First-principles data

PBEsol-1/2 gives zinc-blende HgSe [F-43m] (on the r2SCAN+rVV10 structure) a calculated energy gap of 0.63 eV. Experimentally, HgSe (F-43m) has a band gap of 0.0 eV (zero-gap material).
HSEsol gives trigonal Se [P3$_2$21] a calculated energy gap of 1.71 eV. Experiment gives Se (P3221) a band gap of 1.8 eV (hexagonal selenium, quoted experimental value).
HSE06 predicts that NaB$_{15}$ [Imma] (with r2SCAN cell and atomic positions) has a calculated energy gap of 0.46 eV.
DD-r2SCANH with spin-orbit coupling predicts that chalcopyrite CuInS$_2$ [I$\bar{4}$2d] (with r2SCAN cell and atomic positions) has a calculated energy gap of 1.05 eV. As measured, CuInS2 (I-42d) has a band gap of 1.53 eV (bulk).
HSE06 gives antiferroelectric KCN a calculated energy gap of 6.98 eV.
HSE06 predicts that KBO$_2$ [R$\bar{3}$c] has a calculated energy gap of 5.83 eV.
BEEF-vdW gives La$_3$CuGeSe$_7$ [P6$_3$] a calculated energy gap of 1.21 eV. In the lab, it shows a band gap of 2.0 eV (hexagonal, approximate value).
HSEsol gives CeRhAs [Pnma] a calculated energy gap of 0.00 eV.
CAM-B3LYP gives chalcopyrite CuFeS$_2$ (with r2SCAN cell and atomic positions) a calculated energy gap of 4.26 eV. When it is measured, the band gap is 0.53 eV.
PBEsol+DMFT at 600 K, paramagnetic predicts that red bronze KMo3O9 [C2/m] (on the r2SCAN+U structure) has a calculated energy gap of 0.60 eV.
PBE0 predicts that tellurantimony (Sb$_2$Te$_3$) (based on the r²SCAN-rVV10 crystal structure) has a calculated energy gap of 0.91 eV. When it is measured, the band gap is 0.3 eV (rhombohedral).
HSE06+D3 predicts that fluorapatite (Ca$_5$(PO$_4$)$_3$F) has a calculated energy gap of 7.64 eV.
r2SCANh predicts that CrS [C2/c] has a calculated energy gap of 1.42 eV.
HSE06 gives B4 ZnO (with r2SCAN cell and atomic positions) a calculated energy gap of 2.51 eV. When it is measured, the band gap is 3.2 eV (300 K).
AM05 gives cubanite (CuFe2S3) [Pnma] (remark: it relaxed far from the starting structure) a calculated energy gap of 0.00 eV.
HSE06+D3 predicts that Ba$_4$Ge$_3$S$_9$Cl$_2$ [P6$_3$] has a calculated energy gap of 3.84 eV. As measured, Ba4Ge3S9Cl2 (P63) has a band gap of 2.91 eV (hexagonal).